SnSSe [P2/m] by vdW-DF-cx → bulk modulus K 39 GPa
FeSb2 [Pa-3] by DFT-r2SCAN → computed band gap 0.00 eV; vs experimental value: FeSb2 (Pnnm): band gap 0.03 eV (single crystal, thermally activated resistivity)
YIn2GaO6 [R3], +1% uniaxial strain along [1-100] by DFT-PBE → CBM effective mass 0.25 mₑ
Pb3HfTi2O9 [Cmm2] by DFT-PBEsol → reciprocal of the direction-averaged inverse hole effective mass 0.500 mₑ
PbGeSiN4 [Pm] by GLLB-SC → CBM effective mass 0.26 mₑ
CdZn3Te4 [P-43m] by DFT (LDA) → mean atomic volume 28.3 Å³ per atom
TaP2VO10 [Amm2] by CHGNet 0.3.0 (machine-learned potential) → mean atomic volume 13.7 Å³ per atom
VGe2Sb [R3m], +1.6% biaxial strain in the (0001) plane by DFT-r2SCAN → electronic DOS in a window of about ±0.2 eV centered on the Fermi energy 0.730 states/eV per atom, Fermi-surface average of vF 2.502 10⁵ m/s
PbCdTe2 [Cm] by DFT-PBEsol → formation energy from the elements -0.23 eV atom⁻¹
hexagonal diamond Si [P63/mmc], -1% uniaxial strain along [1-100] by PW91 → computed band gap 0.33 eV; vs experimental value: unstrained Si (4-layer polytype, P63/mmc): band gap 1.2 eV (optical transmission)
Y2ScAlN4 [R-3m] by DFT-PBE → CBM effective mass 0.26 mₑ
CoPt2Ni [Cm], -0.5% uniaxial strain along [100] by EAM (force field) → strain energy per atom 0.187 meV atom⁻¹, uniaxial stress σ (positive in tension) -0.971 GPa
cubic perovskite cesium tin fluoride by DFT-PBEsol → bulk modulus K 48 GPa
Cd3MgSn2O8 [Pm], -2% biaxial strain in the (100) plane by DFT-PBEsol → avg. in-plane stress (+ = tension) -5.086 GPa
HfTaNb2N4 [P2/m], at 7.5 GPa by DFT-r2SCAN → electronic DOS in a window of about ±0.2 eV centered on the Fermi energy 0.371 states/eV per atom
LiB [P63/mmc] by optB88-vdW → formation energy from the elements -0.25 eV atom⁻¹